Computed values

Q: What does PBEsol give for the (11-20) surface of Zn2SSe (space group R3m) (5.8 Å film)?
A: The surface energy σ is 0.49 J m-2.

Task: estimate the PBEsol result for Ta (space group Im-3m).
Answer: mean atomic volume 17.7 A^3/atom
In the lab, it shows a volume of 18.06 Å³/atom (diffraction).

Task: estimate the revPBE result for the point defect Ta(W) in WMoO6 (space group Pc) (1 in 4) (remark: doubtful: the moment doesn't fit the electron count, so bands are partly filled on this k-mesh).
Answer: total magnetic moment per cell 0.550 μ_B and largest on-site spin moment 0.062 μ_B

Task: estimate the PBE result for a (100)-oriented surface of LaAlO3 (lanthanum aluminate) (space group I4/mcm) (5.4 Å film).
Answer: average nearest-neighbor distance 1.961 angstrom, vertical distance between the film's topmost and bottommost nuclei 4.630 angstrom and minimum atomic pair distance r_min 1.819 angstrom